Simulation summary

## CsNiI3 (#194)
HSE06 hybrid DFT results
calculated least direct gap: 2.67 eV
lab value: optical gap = 1.47 eV (powder, diffuse reflectance)

## Y3AlO6 (#58)
HSE06 hybrid DFT results
calculated least direct gap: 3.64 eV
calculated band gap with spin-orbit coupling: 3.64 eV